In2GaP3 (space group #156), -0.75% biaxial strain in the (0001) plane by GW (G0W0 from PBE) => computed minimum direct band gap 1.153 eV
TiNi3 (space group Fmmm) by vdW-DF3-opt2 => density of electronic states g(E) within roughly 0.4 eV on either side of the Fermi level 0.953 states/eV per atom
ZnCd3SSe2Te (space group Cm), +3% uniaxial strain along [010], other dimensions held by r2SCAN (remark: without LO-TO splitting) => highest-frequency Γ mode without LO–TO splitting 256 1/cm
RbScZnCl6 (space group P312) by SevenNet-l3i5+D3(BJ) (machine-learned potential) => K0 20 GPa
Rh2Co3 (space group #139) by r2SCAN => density of electronic states g(E) within roughly 0.4 eV on either side of the Fermi level 1.096 states/eV per atom, spin polarization ratio near the Fermi energy -38.75 %, highest spin magnetic moment among all atomic sites 2.006 μB
AgNi (space group #221) by LDA => average volume per atom 13.0 Å³ per atom
CuH4WNS4 (space group #82) by r2SCAN+D3(BJ) (remark: without LO-TO splitting) => highest-frequency Γ mode without LO–TO splitting 3395 1/cm
Li2ZrO3 (space group #65) by LDA => computed minimum direct band gap 4.079 eV [experimental value: Li2ZrO3 (C2/c): smallest direct gap 5.5 eV (powder, UV-vis diffuse reflectance)]
Ba2TeO (space group P4/mmm) by revPBE0 => computed electronic band gap 2.72 eV [experimental value: Ba2TeO (P4/nmm): optical gap 2.93 eV (for light polarised perpendicular to c, at an unstated temperature, by optical absorption, on a thin flake of a single crystal)]
MoI6 (space group R-3), at 8 GPa by r2SCAN+rVV10 (remark: without LO-TO splitting) => highest-frequency Γ mode without LO–TO splitting 193 1/cm
CsRbPdS2 (space group Imm2) by HSE06 => lattice parameter a 3.679 Å, unit-cell parameter b 7.505 Å, unit-cell edge length c 10.19 Å, mass per unit volume 4.591 g/cm^3, mean NN distance 2.822 Å, average distance d_avg from Rb to the 17 nearest atoms 3.843 Å
HfNb3PdIn (space group P1) by r2SCAN+SOC (remark: doubtful: it includes the strain energy of another functional's geometry) => E_form -0.22 eV/atom